Simulation summary

GFN1-xTB (tight binding) run on NbWMo2S8 (space group Pmm2, #25) finished: average volume per atom = 17 Å^3/atom
GGA-PBE run on Cd7Al (space group P4/mmm, #123) (remark: without LO-TO splitting) finished: top zone-centre optical mode = 162 cm⁻¹
WC run on Y2O3 (space group R-3c), -2.4% biaxial strain in the (11-20) plane finished: electron effective mass m* = 0.51 m_0
MACE-MPA-0 (machine-learned potential) run on InSb-IV (space group Cmcm, #63) (remark: doubtful: it relaxed to a cell whose proportions differ from the given one's by over 8%) finished: average volume per atom = 29 Å^3/atom [measured: InSb (F-43m): volume = 34.12 Å³/atom (diffraction)]
GGA-PBEsol run on WSSe, two-dimensional crystal, +1.5% uniaxial strain along the shortest lattice vector, other dimensions fixed (remark: doubtful) finished: valence band maximum below the vacuum level = 5.1 eV
AM05 run on YAlO3 (space group I4/mcm) finished: electron effective mass m* = 0.66 m_0
GGA-PBE run on L12 FeNi3 finished: N(E) within ~0.2 eV of E_F = 0.766 states/eV per atom, spin polarisation near the Fermi level = -60.84 %, maximum local spin moment = 2.900 Bohr magnetons [measured: ordered moment = 2.97 μB (Cu3Au type, for Fe, ordered, neutron diffraction)]
GGA-PBEsol run on alpha-B6O, -0.8% strain applied along the [1-100] axis (remark: doubtful) finished: m_h* (harmonic average over directions) = 0.547 m_0
r²SCAN run on Pb3Ge5 (space group P3m1, #156) (remark: doubtful: it includes the strain energy of another functional's geometry) finished: formation enthalpy = 0.2 eV atom⁻¹
PW91 run on K2NaMoF6 (space group Fm-3m, #225) finished: net spin moment = 0.3 Bohr magnetons per atom
optB88-vdW run on Hf2Pd3AlCl2 (space group I-4m2, #119) (remark: doubtful: it includes the strain energy of another functional's geometry) finished: formation enthalpy = -1.0 eV atom⁻¹
GGA-PBEsol run on Zr3SiO8 (space group P-43m), +1.2% uniaxial strain along [110] finished: average volume per atom = 11 Å^3/atom
PET-OMat-S (machine-learned potential) run on FeZnSn8 (space group C222) finished: formation enthalpy = 0.0 eV atom⁻¹
GGA-PBE run on CsFeSe2 (space group Immm, #71), ferromagnetic (001) planes stacked antiferromagnetically finished: ρ_calc = 4.341 g/cc, mean NN distance = 2.666 Å
GGA-PBE run on Sr2ZrPbO6 (space group Fm-3m, #225) (remark: doubtful: it includes the strain energy of another functional's geometry) finished: formation enthalpy = -2.4 eV atom⁻¹
LDA run on Si3C2Ge (space group Imm2, #44), -3% (001) biaxial strain finished: N(E) within ~0.2 eV of E_F = 0.127 states/eV per atom
PBE+U run on NaNiVO4 (space group Cmcm) finished: formation enthalpy = -2.0 eV atom⁻¹
SCAN run on Y2Mn2O7 (space group Fd-3m, #227), -0.75% (001) biaxial strain finished: maximum local spin moment = 2.783 Bohr magnetons
LDA run on SnPbSi2Ge4 (space group Fmm2, #42), -3% (001) biaxial strain finished: average volume per atom = 23 Å^3/atom
GFN1-xTB (tight binding) run on AlB7N8 (space group Imm2, #44), at 1.5 GPa finished: average volume per atom = 10 Å^3/atom
HSE06 run on orthorhombic InS (space group Pnnm), started as P21/c finished: calculated E_g (direct) = 2.350 eV [measured: smallest direct gap = 2.58 eV (orthorhombic, single crystal, 10 K, optical absorption)]
MACE-MPA-0 (machine-learned potential) run on ZrTiCN (space group P4/mmm, #123) finished: lowest Γ-point phonon frequency excluding acoustic modes (imaginary reported as negative) = 185.3 cm⁻¹
MACE-MPA-0 (machine-learned potential) run on Mo7Rh (space group Amm2, #38) finished: average volume per atom = 16 Å^3/atom
GGA-PBEsol run on CdMn2GeO6 (space group P-3m1, #164), constrained to the CdMn2SiO6 lattice finished: mean NN distance = 1.909 Å, average nearest-neighbor distance at the 8-coordinate Ge site = 2.096 Å